Crystal & Symmetry & System & experimental value & Method & Remark & Result \\
\hline
PbSnO3 & R3c & - & - & r2SCAN & - & second-order elastic constant C$_{44}$ 68.88 GPa; ν (Hill average) 0.284; longitudinal wave velocity of the polycrystalline aggregate 5.017 km s⁻¹; shear sound speed (polycrystalline) 2.756 km s⁻¹; Debye temperature Θ$_D$ from the average sound velocity 382.4 K \\
Ca2Au2PSb & P3m1 & neutral P vacancy, 24-atom cell & - & optB88-vdW & doubtful & DOS within ~0.4 eV of E$_F$ 0.195 states/eV per atom \\
ordered SrNi$_2$Ge$_{0.5}$Si$_{0.5}$(10$\bar{1}$0) slab & #164 & thickness t = 7.0 Å & - & r2SCAN & - & DOS within ~0.2 eV of E$_F$ 0.661 states/eV per atom \\
Pd-Sn compound Pd$_5$Sn & #12 & (110) face, thickness t = 10.8 Å & - & WC & - & DOS within ~0.2 eV of E$_F$ 0.806 states/eV per atom \\
MgSiO$_3$ post-perovskite(110) slab & - & thickness t = 7.7 Å & - & r2SCAN+rVV10 & - & E$_{vac}$ − E$_{CBM}$ 2.91 eV \\
ordered ZrTa$_{0.5}$Nb$_{0.5}$Te$_4$ & #164 & neutral vacant zirconium site, supercell size: 36 atoms, reference: pure elements & - & r2SCAN+D3(BJ) & - & formation energy E$_f$ 5.13 eV \\
Zr$_4$Pd$_3$PtSnGeSi$_2$ & #8 & - & - & PBEsol & - & electron effective mass m* 0.63 mₑ \\
Au4Ag3In2 & - & (001) film, about 8 Å thick (on the ordered crystal's own axes), with Ni for the outermost Ag & - & HSE06 & - & work function Φ 4.37 eV \\
Ta-V-W compound Ta$_3$VW$_4$ & #123 & - & - & HSE06 & doubtful: it includes the strain energy of another functional's geometry & enthalpy of formation -0.07 eV atom⁻¹ \\
Pb-Ga-Sn compound Pb$_7$GaSn & #149 & - & - & PET-MAD-S 1.6 (machine-learned potential) & - & K$_0$ 44 GPa \\
Rb2NbF2Br4 & C2/m & - & - & PBEsol+DMFT & - & largest lasting magnetic moment of any d shell in the paramagnetic regime 0.921 μB; max. d-shell μ$_{inst}$ 1.523 μB \\
yttrium niobium silicide YNbSi & #129 & (100) face, thickness t = 5.9 Å & - & LDA & doubtful: it includes the strain energy of another functional's geometry & E$_{surf}$ 2.16 J m⁻² \\
ordered Hf$_{0.5}$Zr$_{0.5}$S$_{1.25}$Se$_{0.75}$ & #156 & neutral native sulfur interstitial, simulation box of 36 atoms & - & PBEsol & - & calculated largest gap near E$_F$ 0.415 eV; calculated ε(lowest unoccupied) − ε(highest occupied) 0.415 eV \\
monoclinic Y2O3 & C2/m & As substituting for O (site 5 of 5), 1 in 18 & undoped Y2O3 (cubic bixbyite, Ia-3): optical gap 5.71 eV (powder, diffuse reflectance) & HSE06 & - & calculated largest gap near E$_F$ 2.175 eV; calculated ε(lowest unoccupied) − ε(highest occupied) 1.527 eV; net spin magnetic moment per cell 1 μB; largest local spin magnetic moment μ$_{spin}$ 0.444 μB \\
TiTaNiAu & P4mm & (110) surface, 6.7 Å film & - & r2SCAN & - & DOS within ~0.2 eV of E$_F$ 0.803 states/eV per atom \\
sodium silver chloride Na$_2$AgCl$_3$ & #139 & - & - & r2SCAN & - & unit-cell parameter a 3.937 Å; c-axis length 16.72 Å \\
lanthanum palladium antimonide LaPdSb$_2$ & #129 & (100) face, thickness t = 9.0 Å & - & HISS+SOC & - & calculated E$_g$ 0.00 eV \\
Ta2MoAlN2 & P21/m & - & - & r2SCAN & - & unit-cell parameter a 5.949 Å; lattice constant b 3.103 Å; c-axis length 7.958 Å \\
BiTeO$_3$I & #14 & tin-for-bismuth substitution, site fraction 1/4 & - & r2SCAN+rVV10 & - & calculated largest gap near E$_F$ 1.153 eV; calculated ε(lowest unoccupied) − ε(highest occupied) 0.556 eV \\
platinum palladium phosphide PtPd$_3$P & #12 & - & - & HSE06 & - & calculated E$_g$ 0.00 eV \\
Ca-Au-Bi compound CaAuBi$_2$ & #139 & - & - & PBEsol & without LO-TO splitting & top zone-centre optical mode 173 1/cm \\
Pt-Cu-Al compound Pt$_2$Cu$_3$Al$_2$ & #160 & (11$\bar{2}$0) face, thickness t = 6.9 Å & - & PBEsol & - & DOS within ~0.2 eV of E$_F$ 0.518 states/eV per atom \\
Ga$_4$BAs$_4$Sb & #160 & - & - & rev-vdW-DF2 & - & calculated E$_g$ 0.00 eV \\
V-Au compound V$_6$Au & #148 & (10$\bar{1}$0) face, thickness t = 6.4 Å & - & r2SCAN+D3(BJ)-ATM+SOC & - & work function Φ 4.35 eV \\